Calculated properties

At the DFT (r2SCAN) level, KLi3O4Si (P1) shows a ΔHf of -2.5 eV per atom.
According to DFT (r2SCAN), Bi2O15Si6 (P63/m) has a magnetic moment of 0.0 μ_B/atom.
At the RPBE level, the (10-10) IrRh3Sc2 surface (P63/mmc) shows an Ead of C using RPBE of 2.16 eV.
At the DFT (PBE) level, BaIn3Lu2 (I4/mmm) shows a ρ of 6.82 g/cm³, an energy above the convex hull of competing phases of 139 meV per atom and an E_coh of 3.14 eV per atom.
According to DFT (r2SCAN), orthorhombic NaTaO3 (Pnma) has a volume of 12 Å^3/atom. Experimentally, it has a volume of 11.74 Å³/atom (diffraction).
According to DFT (r2SCAN), cesium hexafluorogermanate (Cs2GeF6) (Fm-3m) has a volume of 20 Å^3/atom. Experimentally, it has a volume of 20.18 Å³/atom (diffraction).
At the DFT code (LDA) level, type-A epitaxial NiSi2 on 3 × 10²⁰ cm⁻³ doped Si with 1/3 antimony occupancy in plane 0 shows an electron barrier height of 0.0262 eV, a work per unit area to separate the interface into two free surfaces of 2.34 J m-2, a Fermi level depth in the slab's bands of 0.00 eV and a log₁₀(p-type contact resistivity ρc) of -8.61 Ω cm².
At the DFT (r2SCAN) level, CCaSnY2 (P4/mmm) shows a magnetic moment of 0.0 μ_B/atom.
At the DFT (PBE) level, Heusler YCu2In (Fm-3m) shows a ΔHf of -0.3 eV per atom.
At the PET-MAD (on structures that it relaxed, not DFT) level, the (001) Gd2PdRu surface (P4/mmm) shows a N2 dissociation barrier starting from the gas-phase molecule, with energies and relaxed structures from a machine-learned interatomic potential of 0.41 eV and an activation energy for N2* dissociation (ML potential energies and geometries) of 1.53 eV.
According to DFT (r2SCAN), the (10-10) Al4CaNiSi2 surface (P-3m1) (no spin) has a WF of 4.3 eV.
According to DFT (r2SCAN), IrRhSi2Y (P4/nmm) has a volume of 16 Å^3/atom.
At the VASP (PBE+U) level, Ca in a 10 nm thick Ga17In19N36 layer shows a trap level above the valence band edge of 0.4944 eV, an e⁻ capture barrier of 0.246 eV and a log₁₀ τ_SRH of -6.73 s.
At the DFT (PBE) level, the (011) Au2Ca surface (Imma) shows a surface energy per unit area of 0.6 J m-2.
At the RPBE level, Au/Ag(111) at −2% strain shows a d-band center of -3.55 eV, a min. ΔEex with the 2nd layer of -0.05 eV and a dissolution potential U_diss of 1.55 V.
At the hybrid DFT (HSE06) level, ScB6S4 (R-3) shows a theoretical lowest direct bandgap of 1.44 eV.
At the DFT (r2SCAN) level, AlBaPd (P63/mmc) shows a ΔHf of -0.5 eV per atom.
At the DFT (r2SCAN) level, Fe2CoGe (F-43m) shows a volume of 12 Å^3/atom.
At the DFT (PBE) level, Cs2Pt2Sn (Immm) shows a magnetic moment of 0.0 μ_B/atom.
At the hybrid DFT (HSE06) level, chalcopyrite zinc silicon arsenide shows a theoretical energy gap of 1.8 eV. Measurements on it find a band gap of 1.7 eV.
At the r2SCAN+U level, MnNaNi2O6 (C2221) shows a ρ of 4.13 g/cm³ and an energy above the convex hull of competing phases of 36 meV per atom.
According to our DFT code (r2SCAN), WS2 (dopant: Ta, doping density: 10^19/cm³, growth: 900 °C at anion share 0) (remark: an upper limit) has a log₁₀ of the concentration of compensating charges in cm⁻³ of 12.
According to DFT (r2SCAN), Au2ScSn (Fm-3m) has a ΔHf of -0.6 eV per atom.
At the DFT (r2SCAN) level, BCo2GdNi2 (Cmm2) (remark: the magnetic order is undecided) shows a magnetic moment of 0.8 μ_B/atom.